{"formula": "Sc2YAlN4", "sg": "C2/m", "xc": "PET-OMat-S (machine-learned potential)", "Hill shear modulus [GPa]": 121.1, "modulus of elasticity (Hill average) [GPa]": 297.6}
{"formula": "ordered Sn0.5Ge1.5SiN4", "sg": "Pm", "case": "+3.6% biaxial strain in the (001) plane, other dimensions held", "xc": "r2SCAN meta-GGA", "strain energy per atom [meV atom⁻¹]": 34.76, "avg. in-plane stress (+ = tension) [GPa]": 12.66}
{"formula": "AgGaO2", "sg": "P4/mmm", "xc": "DFT-LDA", "atomic volume [Å³/atom]": 12.0, "measured": "AgGaO2 (Pna21): volume = 13.59 Å³/atom (293 K, diffraction)"}
{"formula": "A-La2O3", "xc": "RPBE+D3", "calculated smallest direct gap [eV]": 4.078, "measured": "La2O3 (C-form, Ia-3): optical gap = 5.6 eV (film, onset of strong absorption, UV absorption edge)"}
{"formula": "PdCuNiSn", "sg": "F-43m", "xc": "r2SCAN+rVV10", "DOS near EF (about ±0.2 eV) [states/eV per atom]": 0.473, "average electron speed at the Fermi level [10⁵ m/s]": 7.443}
{"formula": "cubic BaCl2", "sg": "Fm-3m", "case": "+1.5% uniaxial strain along [001]", "xc": "DFT-LDA", "remark": "doubtful", "CBM effective mass [mₑ]": 0.85}
{"formula": "gamma-P3N5", "case": "+2.4% biaxial strain in the (001) plane, other dimensions held", "xc": "PBEsol+D3(BJ)", "remark": "doubtful", "hole eff. mass (directional harmonic avg.) [mₑ]": 1.111}
{"formula": "Pt4B3", "sg": "C2/c", "case": "on the lattice of Ni4B3", "xc": "DFT (PBEsol)", "DOS near EF (about ±0.4 eV) [states/eV per atom]": 0.219}